Calculated properties

Formula, Space group, System, Method, Remark, ω_max(Γ) [cm^-1], experiment
FeAlPb, I4mm, -, PBEsol, without LO-TO splitting, 282, -
Cd2Zn5S7, R3m, -, Stillinger-Weber (force field), without LO-TO splitting, 459, -
CsKNb2O6, Amm2, -, SevenNet-l3i5 (machine-learned potential), without LO-TO splitting, 743, -
Fe4Pd4Ni5, I4/m, -, PET-OMat-S (machine-learned potential), without LO-TO splitting, 256, -
GaBN2, R3m, -, r2SCAN, without LO-TO splitting, 1072, -
TiPt2, I41/amd, -, MACE-MPA-0 (machine-learned potential), without LO-TO splitting, 260, -
BaSrInVO6, F-43m, -, PET-OMat-S (machine-learned potential), without LO-TO splitting, 757, -
Pb6IrO, P-31m, -, PBEsol, without LO-TO splitting, 234, -
La2ScO2, I4/mmm, -, MACE-MPA-0 (machine-learned potential), doubtful: it relaxed to a cell whose proportions differ from the given one's by over 8%; without LO-TO splitting, 371, -
SrCaInN, Cmcm, -, SevenNet-l3i5 (machine-learned potential), without LO-TO splitting, 379, -
ScRhGaAl4, P4/mmm, -, PBEsol, without LO-TO splitting, 365, -
NbCr3C4, Pm-3m, -, PET-OMat-S (machine-learned potential), without LO-TO splitting, 687, -
SrCd5, F-43m, -, PBEsol, without LO-TO splitting, 175, -
BaSrPt, P4/nmm, -, r2SCAN, without LO-TO splitting, 150, -
CaLaRh4Ge4, P4/mmm, -, PBEsol, without LO-TO splitting, 264, -
SnGeSi10, P3m1, -, PBEsol, without LO-TO splitting, 492, -
cubic ScF3, -, -2% uniaxial strain along [110], PBEsol, without LO-TO splitting, 471, "unstrained ScF3 (Pm-3m): highest zone-centre phonon 520 cm⁻¹ (powder, infrared absorption band)"
Sn2BiSbS5, Cmc21, -, PET-OMat-S (machine-learned potential), without LO-TO splitting, 271, -
Li2CaMgF6, R3, -, PBEsol, without LO-TO splitting, 443, -
WMoS3Se, -, "isolated sheet, +2% uniaxial strain in its plane, at right angles to a shortest lattice vector", r2SCAN, without LO-TO splitting, 439, -
Hf3Mo4, I4/mmm, -, PET-MAD-S 1.6 (machine-learned potential), without LO-TO splitting, 235, -
Ti15Al6Bi2As, Fmmm, -, PET-MAD-S 1.6 (machine-learned potential), without LO-TO splitting, 315, -
BeZnTe2, P-4m2, -0.75% biaxial strain in the (001) plane, PBEsol, without LO-TO splitting, 478, -
SrPd2B2, Fddd, -, PET-OMat-S (machine-learned potential), without LO-TO splitting, 582, -
BeZn3S2Se2, R3m, -, PET-MAD-S 1.6+D3(BJ) (machine-learned potential), without LO-TO splitting, 606, -
BaMgSbH, P4/nmm, -, PBEsol+D3, without LO-TO splitting, 785, -
AuAg4, Immm, -, SevenNet-l3i5 (machine-learned potential), without LO-TO splitting, 142, -
MgZrIn, P4/nmm, -, PBEsol, without LO-TO splitting, 218, -
MnCoPd2Ge8, I4mm, -, MACE-MPA-0 (machine-learned potential), not the ground state; without LO-TO splitting, 181, -
Np2Te5, P42/nmc, -, PET-OMat-S (machine-learned potential), without LO-TO splitting, 175, -
Au3TeSe3Br, R3m, -, PET-OMat-S (machine-learned potential), without LO-TO splitting, 220, -
LaAgC, P4/nmm, -, MACE-MPA-0 (machine-learned potential), without LO-TO splitting, 448, -